Calculations on SnIn2Se4 (I-4m2) with DFT (PBE) yield a mean density of states in a window of roughly ±0.2 eV centred on EF of 0.286 states/eV per atom. With PW91, we obtain for tetragonal RhCo2Al6 (#123) (pressurized to 4 GPa) a mean density of states in a window of roughly ±0.2 eV centred on EF of 0.442 states/eV per atom. With revPBE, we obtain for monoclinic IrPdGeSi (#6) (+1.2% equibiaxial strain in (100)) a mean density of states in a window of roughly ±0.2 eV centred on EF of 0.171 states/eV per atom. With r2SCAN+rVV10, we obtain for cubic Ag2CoSb (#225) (keeping the Ag2CoAl lattice) a mean density of states in a window of roughly ±0.2 eV centred on EF of 0.730 states/eV per atom, an avg. Fermi velocity vF of 3.039 10⁵ m/s and a spin polarisation in the vicinity of the Fermi level of -74.29 %. Calculations on rhombohedral ScTiO3 (#160) with LAK yield a mean density of states in a window of roughly ±0.2 eV centred on EF of 0.484 states/eV per atom. Calculations on Au2InGaO4 (C2/m) (-1% uniaxial strain along [001]) with DFT (PBEsol) yield a mean density of states in a window of roughly ±0.2 eV centred on EF of 0.141 states/eV per atom, an E_strain of 0.692 meV per atom and a uniaxial tensile stress (negative in compression) of -1.567 GPa. With DFT (LDA), we obtain for trigonal Ga2Ge2Te5 (#164) (keeping the Sc2Ge2Te5 lattice) a mean density of states in a window of roughly ±0.2 eV centred on EF of 0.450 states/eV per atom. Calculations on HgSnF6 (P4/mmm) with PBE+D3(BJ) yield a mean density of states in a window of roughly ±0.2 eV centred on EF of 0.114 states/eV per atom. With DFT (PBEsol), we obtain for half-Heusler MgNiBi (#216) a mean density of states in a window of roughly ±0.2 eV centred on EF of 0.479 states/eV per atom and an avg. Fermi velocity vF of 6.818 10⁵ m/s. With WC, we obtain for orthorhombic NbWSi2 (#47) (pressurized to 3 GPa) a mean density of states in a window of roughly ±0.2 eV centred on EF of 0.559 states/eV per atom and an avg. Fermi velocity vF of 6.455 10⁵ m/s. Calculations on orthorhombic Li2PbTiSe4 (#25) with DFT (PBE) yield a mean density of states in a window of roughly ±0.2 eV centred on EF of 0.249 states/eV per atom. With DFT (PBEsol), we obtain for monoclinic ZnAl (#8) (-1% equibiaxial strain in (001)) a mean density of states in a window of roughly ±0.2 eV centred on EF of 0.320 states/eV per atom. Calculations on hexagonal WHfSe2Te2 (#187) (uniaxial [11-20] strain of -2%) with PBE+D3(BJ) yield a mean density of states in a window of roughly ±0.2 eV centred on EF of 0.538 states/eV per atom, an E_strain of 1.630 meV per atom and a uniaxial tensile stress (negative in compression) of -1.280 GPa. Calculations on orthorhombic PtPdGe2 (#26) (keeping the PtNiGe2 lattice) with WC yield a mean density of states in a window of roughly ±0.2 eV centred on EF of 0.233 states/eV per atom. With LAK, we obtain for orthorhombic SrCdSn2 (#38) a mean density of states in a window of roughly ±0.2 eV centred on EF of 0.351 states/eV per atom and an avg. Fermi velocity vF of 7.433 10⁵ m/s. With DFT (PBEsol), we obtain for trigonal GeSi4C4Sn (#156) (+2% equibiaxial strain in (10-10)) a mean density of states in a window of roughly ±0.2 eV centred on EF of 0.229 states/eV per atom and a mean in-plane stress (negative in compression) of 6.033 GPa. Calculations on YVO3 (Imma) (+2% uniaxial strain along [010]) with DFT (PBEsol) yield a mean density of states in a window of roughly ±0.2 eV centred on EF of 0.515 states/eV per atom, a spin polarisation in the vicinity of the Fermi level of 99.13 %, a max. atomic spin moment ms of 1.768 Bohr magnetons, an E_strain of 2.398 meV per atom and a uniaxial tensile stress (negative in compression) of 3.744 GPa. In experiments on unstrained YVO3 (distorted perovskite, below 71 K, Pnma), the ordered moment is 1.6 μB (for V, neutron scattering). Calculations on ScBN2 (Amm2) with DFT (LDA) yield a mean density of states in a window of roughly ±0.2 eV centred on EF of 0.076 states/eV per atom. With DFT (r2SCAN), we obtain for a freestanding sheet of PbSTe (keeping the SnSTe lattice) a mean density of states in a window of roughly ±0.2 eV centred on EF of 0.932 states/eV per atom. With RPBE, we obtain for trigonal GaAlCO (#156) (pressurized to 20 GPa) (remark: doubtful: the average over energy may be far from the value at the Fermi level itself, and can even change the other way) a mean density of states in a window of roughly ±0.2 eV centred on EF of 0.092 states/eV per atom. Calculations on tetragonal Au2Cu2SnSb (#107) with DFT (r2SCAN) yield a mean density of states in a window of roughly ±0.2 eV centred on EF of 0.294 states/eV per atom. With vdW-DF-cx, we obtain for NbV (Cmmm) a mean density of states in a window of roughly ±0.2 eV centred on EF of 1.549 states/eV per atom and an avg. Fermi velocity vF of 4.110 10⁵ m/s. With rSCAN, we obtain for InAlPSb (Pmm2) (at 2 GPa) a mean density of states in a window of roughly ±0.2 eV centred on EF of 0.339 states/eV per atom. Calculations on Ag2Cu3AuSn2 (Pm) (-1% biaxial strain in the (001) plane) with revPBE yield a mean density of states in a window of roughly ±0.2 eV centred on EF of 0.262 states/eV per atom. Calculations on tetragonal MnFePt3Ni3 (#99) with DFT (r2SCAN) yield a mean density of states in a window of roughly ±0.2 eV centred on EF of 0.517 states/eV per atom, a spin polarisation in the vicinity of the Fermi level of -33.89 % and a max. atomic spin moment ms of 3.789 Bohr magnetons. Calculations on orthorhombic TiNbVN3 (#44) with DFT (PBE) yield a mean density of states in a window of roughly ±0.2 eV centred on EF of 0.552 states/eV per atom, a spin polarisation in the vicinity of the Fermi level of 14.44 % and a max. atomic spin moment ms of 0.757 Bohr magnetons. Calculations on TiAl3-type TaGa3 (+1% equibiaxial strain in (001)) with DFT (PBEsol) yield a mean density of states in a window of roughly ±0.2 eV centred on EF of 0.208 states/eV per atom, an E_strain of 3.195 meV per atom and a mean in-plane stress (negative in compression) of 3.188 GPa. With DFT (PBE), we obtain for Fe6CoPt (Amm2) a mean density of states in a window of roughly ±0.2 eV centred on EF of 0.628 states/eV per atom, a spin polarisation in the vicinity of the Fermi level of -40.27 % and a max. atomic spin moment ms of 2.700 Bohr magnetons. Calculations on hexagonal LaCrGe3 (#194) (+3% biaxial (10-10) strain at constant perpendicular cell length) with DFT (LDA) yield a mean density of states in a window of roughly ±0.2 eV centred on EF of 0.411 states/eV per atom, a spin polarisation in the vicinity of the Fermi level of -49.26 % and a max. atomic spin moment ms of 1.399 Bohr magnetons. As measured, unstrained LaCrGe3 (hexagonal BaNiO3-type, P63/mmc) has an ordered moment of 1.22 μB (for Cr, neutron diffraction). Calculations on hexagonal LaPd2 (#191) (+1% equibiaxial strain in (0001)) with PBEsol+SOC yield a mean density of states in a window of roughly ±0.2 eV centred on EF of 0.605 states/eV per atom and an avg. Fermi velocity vF of 4.086 10⁵ m/s. With DFT (PBE), we obtain for Hg2STe (R3m) a mean density of states in a window of roughly ±0.2 eV centred on EF of 0.074 states/eV per atom, an arithmetic mean of the Voigt and Reuss shear moduli of 12.00 GPa, a Hill Young's modulus EH of 32.68 GPa, a C11 of 59.32 GPa, a C12 of 29.22 GPa and a C13 of 27.23 GPa. With WC, we obtain for Li2HgPb (P63/mmc) (on the lattice of Li2MgPb) (remark: doubtful) a mean density of states in a window of roughly ±0.2 eV centred on EF of 0.104 states/eV per atom.